α-GeSe was studied in B3LYP (remark: it relaxed far from the starting structure), where its static dielectric constant equals 10.4.
Within vdW-DF-cx, beta-HfB$_{2}$O$_{5}$ is found to have a lattice constant a of 4.380 Å, a lattice constant b of 6.914 Å, a lattice constant c of 8.981 Å and a cell angle β of 90.77 degrees. Measurements on it find a = 4.384, b = 6.905, c = 8.973 Å (X-ray diffraction, on the paper's own axes).
trirutile CoSb$_{2}$O$_{6}$ was studied in AM05, where its lattice constant a equals 4.674 Å and its lattice constant c equals 9.377 Å. Experimentally, it has a = 4.64, c = 9.25 Å (trirutile).
cubic RbOs$_{2}$O$_{6}$ (Fd-3m, no. 227) was studied in vdW-DF-cx, where its spin moment of Os equals 0.00 μB.